DFT results

We ran r2SCAN+U on monoclinic MnFeGaO4 in Cm and found that its volume per atom is 10.9 Å³/atom.
When VTcCl6 in P-31c is calculated with r2SCAN+U+rVV10, the largest atom-resolved magnetic moment is 2.31 μB, the volume magnetization μ0M is 0.00 T and the lowest energy among non-FM spin configurations, referenced to FM is -78 meV per magnetic atom.
We ran r2SCAN+rVV10 on monoclinic NaPd2AlO6 in C2/m and found that its signed distance to the hull of all other phases (positive above) is -7 meV per atom.
When rhombohedral K4Au7Ge2 in R-3m is calculated with GGA-PBE, the heat of formation is -0.36 eV/atom.
We ran HSE on CaLu2O2F4 in P-1 and found that its net magnetization is 0.00 μ_B/atom.
We ran HSE on Rb2SnAs2 in Ibam and found that its calculated Eg is 1.47 eV.
When CaNi2GeAs in P4/nmm is calculated with r2SCAN+rVV10, the heat of formation is -0.66 eV/atom.
We ran r²SCAN on LiSr2F4 in P-3m1 and found that its Fermi-level density of states is 0.04 per eV per atom.
When NiSnO2(OH)2 in Pc is calculated with r2SCAN+rVV10, the net magnetization is 0.00 μ_B/atom.
When CaNi2 in P63/mmc is calculated with GGA-PBE, the calculated Eg is 0.00 eV. Experiment gives CaNi2 (Fd-3m) a band gap of 0 eV (a metal, no gap).
We ran GGA-PBE on orthorhombic Ta5Si2B in Fmmm and found that its heat of formation is -0.63 eV/atom.
When orthorhombic TiRuP in Pnma (non-spin-polarized) is calculated with r²SCAN, the bulk modulus is 232 GPa.